* Hf2TiSiO8 in Pm: MACE-MPA-0 (machine-learned potential) heat of formation -3.23 eV per atom
* PdTa2S2Se4 in Cm, sheet, 1 layer: GGA-PBEsol (remark: doubtful: it includes the strain energy of another functional's geometry) heat of formation -0.73 eV per atom
* SnPb$_3$O$_4$ in I4mm, freestanding sheet, 1 layer: r2SCAN+rVV10 heat of formation -1.23 eV per atom
* beta-TaNO: SevenNet-0 (machine-learned potential) heat of formation -1.97 eV per atom
* NaLuO2 in I41/amd: GGA-PBE heat of formation -2.86 eV per atom
* Fe$_2$Co$_3$ZnO$_8$ in Imm2: GGA-PBEsol heat of formation -1.24 eV per atom
* TaMoTe$_3$Se, freestanding sheet: GGA-PBEsol heat of formation -0.38 eV per atom
* Li3Cd3Ag6Sn4 in Cm: GGA-PBE heat of formation -0.14 eV per atom
* Y$_2$Sc$_4$InGaN$_8$ in Pm: GGA-PBE (remark: doubtful: it includes the strain energy of another functional's geometry) heat of formation -1.53 eV per atom
* TaW2 in Fmmm: GGA-PBEsol heat of formation -0.07 eV per atom
* Al3As2Sb in Imm2: revTPSS (remark: doubtful: it includes the strain energy of another functional's geometry) heat of formation -0.31 eV per atom
* Nb$_5$W$_3$Se$_8$S$_8$ in P1: PBE+D3(BJ) heat of formation -0.91 eV per atom
* CsRbSnCl$_6$ in F-43m: r²SCAN heat of formation -1.78 eV per atom
* WMo$_3$S$_4$Te$_4$ in Pm: optB88-vdW heat of formation -0.47 eV per atom
* Sr$_2$ZrRuO$_6$ in I4/m: r²SCAN (remark: doubtful: it includes the strain energy of another functional's geometry) heat of formation -2.82 eV per atom
* lutetium tantalate in P2/c: GGA-PBE heat of formation -3.30 eV per atom
* La$_2$B$_4$O$_8$BrCl in P1: GGA-PBEsol heat of formation -2.77 eV per atom
* Ba6SnSiO10 in I-42m: MACE-MPA-0+D3(BJ) (machine-learned potential) heat of formation -2.81 eV per atom
* In$_2$GaTe$_2$Se in P3m1: GGA-PBEsol heat of formation -0.30 eV per atom
* niobium phosphide in I4$_1$md: MS2 (remark: doubtful: it includes the strain energy of another functional's geometry) heat of formation -1.03 eV per atom
* Ge2Bi2S2Te3 in Cm: DFT-LDA (remark: doubtful: it includes the strain energy of another functional's geometry) heat of formation -0.17 eV per atom
* A15 triniobium tin: AM05 heat of formation -0.23 eV per atom [experimental value: NbSn0.3333 (alloy, Pm-3n): formation enthalpy -21.59 kJ/mol, or -0.1678 eV/atom (298 K, Knudsen effusion mass spectrometry at high temperature)]
* Sc$_7$InN$_8$ in C2/m: r2SCAN+D3(BJ)-ATM heat of formation -1.96 eV per atom
* Bi$_2$Sb$_2$Se$_3$Te$_3$ in Pm: PET-OMat-S+D3(BJ) (machine-learned potential) heat of formation -0.23 eV per atom